Computed values

Calculations on KNiO6I in P312, no. 149 (+1.2% uniaxial strain along [0001]) with hybrid DFT (HSE06) yield a V/N of 14.5 A^3/atom. With DFT-PBEsol, we obtain for La3Cu4Al4 in I-43m, no. 217 (on the lattice of La3Cu4Sn4) a ⟨d_NN⟩ of 2.707 angstrom and an average Al-site bond length (4 nearest neighbors) of 2.619 angstrom. With PET-OMat-S (machine-learned potential), we obtain for In3Ga2P2Sb3 in R3m, no. 160 a compression modulus of 44 GPa. With DFT (LDA), we obtain for Zn2InBi2 in I4/mmm, no. 139 a V/N of 24.7 A^3/atom. With TASK, we obtain for H4MnAs3NS6 in R3, no. 146 (+2.25% biaxial strain in the (0001) plane) a calculated energy band gap of 2.91 eV. In experiments on unstrained H4MnAs3NS6 (R3), the band gap is 2.08 eV (optical absorption edge). Calculations on Cs2Li4UO6 in P-3m1, no. 164 with hybrid DFT (HSE06) yield a calculated direct band gap of 4.193 eV and a directional harmonic mean hole mass ⟨1/m_h*⟩⁻¹ of 1.418 m_e. Calculations on CoCu7 in P2/m, no. 10 with DFT-PBEsol yield an electronic density of states near the Fermi level (within about 0.2 eV) of 0.529 states/eV per atom, a spin polarization around the Fermi energy of -39.80 % and a maximum atom-resolved spin moment of 1.317 μ_B. Calculations on PdPb4 in Ccce, no. 68 with MACE-MPA-0 (machine-learned potential) (remark: without LO-TO splitting) yield a highest phonon wavenumber at q = 0 (without LO–TO splitting) of 111 cm^-1. Calculations on Na2MgZnF6 in R3 with SevenNet-0 (machine-learned potential) yield a heat of formation of -2.81 eV per atom. With DFT (r2SCAN), we obtain for Y5C in R-3m, no. 166 (-1.2% uniaxial strain along [1-100]) a V/N of 28.2 A^3/atom. Calculations on CaCuAl4Ge2 in R-3m, no. 166 with AM05 (remark: doubtful: it includes the strain energy of another functional's geometry) yield a heat of formation of -0.28 eV per atom. Calculations on CsCl-type CdO (at 3 GPa) with DFT-PBEsol yield a V/N of 11.9 A^3/atom. In experiments on CdO (Fm-3m) at ambient pressure, the volume is 12.94 Å³/atom (diffraction).